Simulation summary

Q: What does optB86b-vdW give for a Ge atom occupying a Sn lattice site (site 3 of 3) in Mg6Sn5Bi (#12) (1 in every 10 substituted)?
A: The electronic density of states near the Fermi level (within about 0.4 eV) is 0.416 states/eV per atom.

Task: estimate the DFT-PBEsol result for a Mn atom occupying an Al lattice site in B8 aluminum arsenide (1 in every 18 substituted) (remark: doubtful).
Answer: electronic density of states near the Fermi level (within about 0.4 eV) 0.238 states/eV per atom

Q: What does WC give for NiAs-type scandium monotelluride?
A: The electronic density of states near the Fermi level (within about 0.4 eV) is 0.794 states/eV per atom.

Task: estimate the DFT-HSE06 result for neutral interstitial Ge in Sn4Ge5Si7 (#8) (supercell size: 32 atoms).
Answer: electronic density of states near the Fermi level (within about 0.4 eV) 0.195 states/eV per atom

Q: What does OFR2 give for a neutral Pt antisite on the Zn site in ScPt2Zn (#139) (supercell size: 32 atoms)?
A: The electronic density of states near the Fermi level (within about 0.4 eV) is 0.295 states/eV per atom.

Q: What does r2SCAN+D3(BJ)-ATM give for Pd substituting for Ru in RuRh4Al5 (P4/mmm) (1 in 4)?
A: The electronic density of states near the Fermi level (within about 0.4 eV) is 0.211 states/eV per atom.

Q: What does DFT-PBEsol give for β-cobalt?
A: The electronic density of states near the Fermi level (within about 0.4 eV) is 1.132 states/eV per atom, the DOS spin polarization near E_F is -60.79 % and the largest on-site spin moment is 1.656 μ_B.
In experiments on Co (cubic close-packed (fcc), nanocrystalline, Fm-3m), the ordered moment is 1.8 μB (film, 21.6 nm, for Co, 300 K, SQUID magnetometry).

Task: estimate the DFT-r2SCAN result for the neutral Rh vacancy (site 1 of 3) in La2Rh4AgAs3 (#115) (supercell size: 30 atoms).
Answer: electronic density of states near the Fermi level (within about 0.4 eV) 0.509 states/eV per atom